r2SCAN+D3(BJ)-ATM run on Ba2 In1 O6 Ru1 (Fm-3m), (111) plane strained biaxially by +1% (remark: not the ground state) finished: volume per atom = 14.0 Å³/atom; vs measured: unstrained Ba2 In1 O6 Ru1 (P-3m1): volume = 14.34 Å³/atom (diffraction)